Crystal, Space group, Case, Method, Remark, Result, lab value
WVSe4, -, two-dimensional (2D) nanosheet, WC, doubtful, work function 5.5 eV, -
Ni7Co2Mn3, P2/m, -, PBEsol, -, shortest distance from Mn to its first shell of neighbours 2.439 Å; longest distance from Mn to its first shell of neighbours 2.496 Å, -
Si3C, R3m, -1% uniaxial strain along [0001], LDA (VWN), -, density of states within about 0.2 eV of the Fermi level 0.218 states/eV per atom; mean Fermi velocity 7.857 10⁵ m/s, -
NiAs-type SnCu, P63/mmc, -, PBE, -, volume 19 Å³/atom, volume = 19.33 Å³/atom (diffraction)
CoPt2Fe, R-3m, -, EAM (force field), without LO-TO splitting, highest zone-center phonon 248 cm-1, -
InScSi2O7, C2/m, -, MACE-MPA-0 (machine-learned potential), -, bulk modulus 151 GPa, -
Si3N4, I-43d, on the lattice of Ge3N4, PET-OMat-S+D3(BJ) (machine-learned potential), -, shear modulus (Hill average) 137.6 GPa; Young's modulus (Hill average) 296.7 GPa; elastic constant C11 255.5 GPa; elastic constant C12 48.12 GPa; elastic constant C44 166.2 GPa, "unstrained Si3N4 (P63/m): shear modulus = 120 GPa (ceramic, 298 K, hot-pressed with MgO sintering aid); unstrained Si3N4 (phase not stated): Young's modulus = 310 GPa (bulk)"
BiCs3, Fm-3m, -, HSE06@PBE, -, calculated band gap 1.0 eV, band gap = 0.55 eV (β)